DFT results

Measurements on TiAu (P4/nmm) find a = 3.33 Å (TiCu type (B11), room-temperature phase). We ran BEEF-vdW on B11 TiAu in P4/nmm and found that its a-axis lattice constant is 3.351 Å and its c lattice constant is 6.203 Å.
Experiment gives IrMn3 (Pm-3m) a = 3.78 Å (L12 (AuCu3 type)). When L12 IrMn3 in Pm-3m, cubic is calculated with BLYP, the a-axis lattice constant is 3.746 Å.
As measured, O7Sr3Ti2 (I4/mmm) has a = 3.899, c = 20.308 Å (Ruddlesden-Popper n=2). When Ruddlesden–Popper O7Sr3Ti2 is calculated with optB88-vdW, the a-axis lattice constant is 3.914 Å and the c lattice constant is 20.407 Å.
Measurements on TmPO4 (I41/amd) find a = 6.829, c = 5.98 Å (diffraction). We ran BLYP on xenotime thulium phosphate and found that its a-axis lattice constant is 6.938 Å and its c lattice constant is 6.046 Å.
As measured, GaHfNi2 (Fm-3m) has a = 6.045 Å (diffraction). When L21 GaHfNi2 is calculated with RPBE, the a-axis lattice constant is 6.141 Å.
When Cu6La4MnS10 in P-1, triclinic is calculated with revPBE, the a-axis lattice constant is 6.695 Å, the unit cell dimension b is 7.363 Å, the c lattice constant is 8.918 Å, the unit cell angle ∠(b, c) is 83.45 °, the lattice angle β is 74.37 ° and the γ is 89.63 °.
When MnFe2O4 (Fd-3m) is measured, a = 8.56 Å (H1_1 (spinel type), diffraction). When spinel manganese ferrite is calculated with r2SCAN+D3 (remark: D3 may have made this false), the a-axis lattice constant is 8.436 Å.
Experiment gives Ba2YCu3O7 (Pmmm) a = 3.813, b = 3.88, c = 11.633 Å (diffraction, on the paper's own axes). We ran r2SCAN+D4 on Ba2YCu3O7 (yttrium barium copper oxide) in Pmmm, orthorhombic and found that its a-axis lattice constant is 3.810 Å, its unit cell dimension b is 3.862 Å and its c lattice constant is 11.590 Å.
When Hf5Sn3 (P63/mcm) is measured, a = 8.36, c = 5.71 Å (D8_8). We ran revPBE+D3 on Hf5Sn3 in P63/mcm, hexagonal and found that its a-axis lattice constant is 8.347 Å and its c lattice constant is 5.648 Å.
Measurements on ZnCr2Se4 (Fd-3m) find a = 10.44 Å (spinel). When ZnCr2Se4 in Fd-3m is calculated with PBE0, the a-axis lattice constant is 10.542 Å.
In experiments on MnSO4 (Cmcm), a = 5.267, b = 8.046, c = 6.848 Å (diffraction, on the paper's own axes). When alpha-manganese sulfate is calculated with revPBE+D3 (remark: D3 may have made this false), the a-axis lattice constant is 5.346 Å, the unit cell dimension b is 8.025 Å and the c lattice constant is 6.759 Å.
When Cr2N (P-31m) is measured, a = 4.8, c = 4.47 Å (ε, hexagonal). We ran PBE+U on Cr2N (dichromium nitride) in P-31m, trigonal and found that its a-axis lattice constant is 5.148 Å and its c lattice constant is 4.789 Å.
When ClF6Na3Sn2 (R-3c) is measured, a = 5.741, c = 43.503 Å (296 K, X-ray diffraction). When ClF6Na3Sn2 in R-3c, rhombohedral is calculated with BEEF-vdW, the a-axis lattice constant is 5.884 Å and the c lattice constant is 45.359 Å.
As measured, SeO2 (P42/mbc) has a = 8.322, c = 5.054 Å (139 K, diffraction). We ran AM05 on alpha-selenium dioxide and found that its a-axis lattice constant is 8.606 Å and its c lattice constant is 5.130 Å.
When GeLiPd2 (Fm-3m) is measured, a = 6.008 Å (Heusler L21, 300 K, powder XRD). We ran hybrid DFT (HSE06) on full-Heusler GeLiPd2 and found that its a-axis lattice constant is 6.018 Å.
When K (Im-3m) is measured, a = 5.32 Å (bcc). When body-centered cubic potassium is calculated with r2SCANh, the a-axis lattice constant is 5.351 Å.
Experiment gives ZrFe2 (Fd-3m) a = 7.07 Å (cubic). When C15 ZrFe2 in Fd-3m is calculated with PBE0, the a-axis lattice constant is 7.219 Å.
We ran revTPSS on P2Se5 (phosphorus pentaselenide) in P21/c, monoclinic and found that its a-axis lattice constant is 7.037 Å, its unit cell dimension b is 21.009 Å, its c lattice constant is 5.822 Å and its lattice angle β is 113.59 °.
Measurements on Bi2O3 (P21/c) find a = 5.849, b = 8.166, c = 7.51 Å (monoclinic alpha, P21/c setting, on the paper's own axes). We ran RPBE on alpha-bismuth oxide in P21/c, monoclinic and found that its a-axis lattice constant is 5.979 Å, its unit cell dimension b is 8.878 Å, its c lattice constant is 7.727 Å and its lattice angle β is 113.15 °.
As measured, Tc (P63/mmc) has a = 2.735, c = 4.388 Å (hcp, 298 K). We ran PBE+D3 on hexagonal close-packed technetium and found that its a-axis lattice constant is 2.730 Å and its c lattice constant is 4.368 Å.
In experiments on NaH (Fm-3m), a = 4.89 Å (rock salt). When NaCl-type sodium hydride is calculated with DFT (r2SCAN), the a-axis lattice constant is 4.794 Å.
Experiment gives LaNiO2 (P4/mmm) a = 3.958, c = 3.363 Å (infinite-layer tetragonal, 300 K, powder XRD). We ran vdW-DF3-opt2 on infinite-layer LaNiO2 and found that its a-axis lattice constant is 3.930 Å and its c lattice constant is 3.354 Å.
In the lab, KEuPSe4 (P21/m) shows a = 6.847, b = 6.952, c = 9.044 Å (crystal structure refinement, on the paper's own axes). When KEuPSe4 in P21/m is calculated with PBE+D3, the a-axis lattice constant is 6.706 Å, the unit cell dimension b is 6.839 Å, the c lattice constant is 8.957 Å and the lattice angle β is 108.38 °.
Experiment gives CuFeO2 (R-3m) a = 3.04, c = 17.15 Å (delafossite). We ran BEEF-vdW on 3R-cuprous ferrite and found that its a-axis lattice constant is 3.087 Å and its c lattice constant is 17.294 Å.